crystal; space group; functional; volume per atom [A^3/atom]; experimental value
cubic OZn; F-43m, #216; MS1; 12.1; OZn (P63mc): volume = 11.90 Å³/atom (298 K, diffraction)